Calculated properties

[PET-OMat-S (machine-learned potential)] ScTaSbP (space group P-6m2): elastic stiffness coefficient c44 = 83.34 GPa
[DFT (PBE)] silver: elastic stiffness coefficient c44 = 41.60 GPa, VRH Poisson's ratio = 0.362, longitudinal sound velocity vl (polycrystalline) = 3.563 km s⁻¹, transverse wave speed cT in a polycrystalline solid = 1.655 km s⁻¹, Debye temperature from elastic wave velocities = 212.5 K; vs experimental value: C44 46.1 GPa, Poisson's ratio 0.37 (fcc, 298 K), longitudinal speed of sound 3704 m/s (isotropic, derived from tabulated elastic moduli), transverse speed of sound 1600 m/s, or 1.6 km/s, Debye temperature 225 K (bulk)
[DFT (PBEsol)] cubic niobium carbide: elastic stiffness coefficient c44 = 171.3 GPa, VRH Poisson's ratio = 0.227, longitudinal sound velocity vl (polycrystalline) = 8.759 km s⁻¹, transverse wave speed cT in a polycrystalline solid = 5.205 km s⁻¹, Debye temperature from elastic wave velocities = 772.0 K; vs experimental value: C44 150 GPa (rock salt, single crystal), Poisson's ratio 0.227, Debye temperature 761 K (NaCl type, calorimetric)
[PET-OMat-S (machine-learned potential)] AgCuAl2 (space group R3m): elastic stiffness coefficient c44 = 49.11 GPa, VRH Poisson's ratio = 0.308, longitudinal sound velocity vl (polycrystalline) = 5.165 km s⁻¹, transverse wave speed cT in a polycrystalline solid = 2.720 km s⁻¹, Debye temperature from elastic wave velocities = 363.1 K